Calculated properties

| crystal | symmetry | method | remark | result | experimental value |
|---|---|---|---|---|---|
| monoclinic Sr8Fe3N8 | C2/m | r2SCAN meta-GGA | the magnetic order is undecided | largest atomic moment 2.53 μB; size of the spin polarisation at Fermi level 0.0 % | - |
| triclinic Cu2FeCrS4 | P1 | r2SCAN meta-GGA | - | largest atomic moment 3.34 μB; magnetisation 0.00 T; lead of parallel spins over the best other order -165 meV per magnetic atom | - |
| antifluorite K2ReBr6 | Fm-3m | r²SCAN+rVV10 | - | largest atomic moment 1.96 μB; magnetisation 0.00 T | - |
| tetragonal TlBaLaCuO5 | P4/nmm | r2SCAN meta-GGA | - | largest atomic moment 0.49 μB; magnetisation 0.00 T; lead of parallel spins over the best other order -72 meV per magnetic atom | - |
| monoclinic CoScF6 | C2 | r²SCAN+U | - | largest atomic moment 3.13 μB; magnetisation 0.00 T; lead of parallel spins over the best other order -70 meV per magnetic atom | - |
| monoclinic MgFeO2 | C2/m | r²SCAN+U | - | largest atomic moment 3.40 μB; magnetisation 0.00 T; lead of parallel spins over the best other order -12 meV per magnetic atom | - |
| monoclinic LiMnS2 | C2/m | r2SCAN meta-GGA | - | largest atomic moment 3.62 μB; magnetisation 0.00 T; lead of parallel spins over the best other order -62 meV per magnetic atom | - |
| tetragonal LiLa2Rh2 | P4/mbm | r²SCAN+rVV10 | the magnetic order is undecided | largest atomic moment 0.05 μB; magnetisation 0.04 T; size of the spin polarisation at Fermi level 6 %; lead of parallel spins over the best other order 3 meV per magnetic atom | - |
| monoclinic CrF2 | P21/c | r²SCAN+rVV10 | - | largest atomic moment 3.09 μB; magnetisation 1.22 T; lead of parallel spins over the best other order 1 meV per magnetic atom | ordered moment = 3.96 μB (distorted rutile, for Cr) |
| double perovskite Sr2YOsO6 | - | r2SCAN meta-GGA | - | largest atomic moment 1.37 μB; magnetisation 0.00 T; lead of parallel spins over the best other order -48 meV per magnetic atom | ordered moment = 1.91 μB (powder, for Os, neutron diffraction) |
| cubic CsCaCo2O6 | Fm-3m | r2SCAN meta-GGA | - | largest atomic moment 2.24 μB; magnetisation 0.72 T; size of the spin polarisation at Fermi level 56 %; lead of parallel spins over the best other order 21 meV per magnetic atom | - |
| orthorhombic MnVI6 | Fdd2 | r²SCAN+rVV10 | - | largest atomic moment 4.13 μB; magnetisation 0.25 T; size of the spin polarisation at Fermi level 100 %; lead of parallel spins over the best other order 7 meV per magnetic atom | - |
| Na5Mn3F12 | P-1 | r²SCAN+U | - | largest atomic moment 4.22 μB; magnetisation 0.19 T; lead of parallel spins over the best other order -20 meV per magnetic atom | - |
| UNiAs | P63/mmc | r2SCAN meta-GGA | - | largest atomic moment 2.34 μB; magnetisation 0.00 T; size of the spin polarisation at Fermi level 0.0 %; lead of parallel spins over the best other order -53.4 meV per magnetic atom | - |
| monoclinic TlCrCl3 | C2/c | r²SCAN+U+rVV10 | - | largest atomic moment 3.46 μB; magnetisation 0.38 T; lead of parallel spins over the best other order 6 meV per magnetic atom | - |
| tetragonal TaMnCo2 | P4/mmm | r2SCAN meta-GGA | - | largest atomic moment 3.57 μB; magnetisation 1.31 T; size of the spin polarisation at Fermi level 70 %; lead of parallel spins over the best other order 13 meV per magnetic atom | - |
| orthorhombic Zr2Co2Pb | Cmmm | r2SCAN meta-GGA | - | largest atomic moment 1.25 μB; magnetisation 0.00 T; size of the spin polarisation at Fermi level 0.0 %; lead of parallel spins over the best other order -13 meV per magnetic atom | - |
| Mn2MoCl6 | Pnnm | r²SCAN+U | - | largest atomic moment 4.45 μB; magnetisation 0.32 T; lead of parallel spins over the best other order -27 meV per magnetic atom | - |
| trigonal Rb2NaRuBr6 | P-3m1 | r2SCAN meta-GGA | - | largest atomic moment 0.80 μB; magnetisation 0.00 T; lead of parallel spins over the best other order 0.0 meV per magnetic atom | - |
| zinc blende MnTe | - | r²SCAN+rVV10 | - | largest atomic moment 4.34 μB; magnetisation 0.00 T; lead of parallel spins over the best other order -110 meV per magnetic atom | MnTe (NiAs type, P63/mmc): ordered moment = 5 μB (for Mn) |
| rhombohedral NiMnAc2O6 | R-3 | PBE+U | - | largest atomic moment 2.86 μB; magnetisation 0.46 T; lead of parallel spins over the best other order 37 meV per magnetic atom | - |
| Nb3Co2Si | Fd-3m | r2SCAN meta-GGA | the magnetic order is undecided | largest atomic moment 1.22 μB; magnetisation 0.32 T; size of the spin polarisation at Fermi level 23 % | - |
| orthorhombic Ca5Co3O8 | F222 | r²SCAN+U | - | largest atomic moment 2.63 μB; magnetisation 0.00 T; lead of parallel spins over the best other order -8 meV per magnetic atom | - |
| orthorhombic Ni2F5 | C2221 | r²SCAN+U | - | largest atomic moment 1.71 μB; magnetisation 0.00 T; lead of parallel spins over the best other order -6 meV per magnetic atom | - |
| double perovskite Ba2CoWO6 | - | r²SCAN+U | - | largest atomic moment 2.65 μB; magnetisation 0.00 T; lead of parallel spins over the best other order -7 meV per magnetic atom | ordered moment = 2 μB (cubic double perovskite, rock-salt ordered, powder, for Co, 2 K, neutron diffraction), saturation moment per atom = 0.21 μB (in a saturating field, 1.6 K, pulsed-field magnetization) |
| tetragonal ThMn2Be2 | I4/mmm | r2SCAN meta-GGA | - | largest atomic moment 3.42 μB; magnetisation 0.00 T; size of the spin polarisation at Fermi level 0.0 %; lead of parallel spins over the best other order -135 meV per magnetic atom | - |
| hexagonal TiVNi2Ga2 | P63/mmc | r2SCAN meta-GGA | - | largest atomic moment 1.68 μB; magnetisation 0.00 T; size of the spin polarisation at Fermi level 0.0 %; lead of parallel spins over the best other order -30 meV per magnetic atom | - |
| cubic Rb2MnCl6 | Fm-3m | r²SCAN+U+rVV10 | - | largest atomic moment 3.16 μB; magnetisation 0.00 T; lead of parallel spins over the best other order -3 meV per magnetic atom | - |
| tetragonal Mn2PbAs2 | I4/mmm | r2SCAN meta-GGA | - | largest atomic moment 3.86 μB; magnetisation 0.00 T; size of the spin polarisation at Fermi level 0.0 %; lead of parallel spins over the best other order -295 meV per magnetic atom | - |
| Mn3TeO6 | R-3 | r²SCAN+U+rVV10 | - | largest atomic moment 4.18 μB; magnetisation 0.00 T; lead of parallel spins over the best other order -17 meV per magnetic atom | - |
| tetragonal Ca3PrPd2Zn2 | P4/mmm | r2SCAN meta-GGA | 4f moments left out; the magnetic order is undecided | largest atomic moment 0.16 μB; size of the spin polarisation at Fermi level 2 %; lead of parallel spins over the best other order 0.0 meV per magnetic atom | - |
| monoclinic NiGaVO5 | C2/c | r²SCAN+U | - | largest atomic moment 1.68 μB; magnetisation 0.00 T; lead of parallel spins over the best other order -5.6 meV per magnetic atom | - |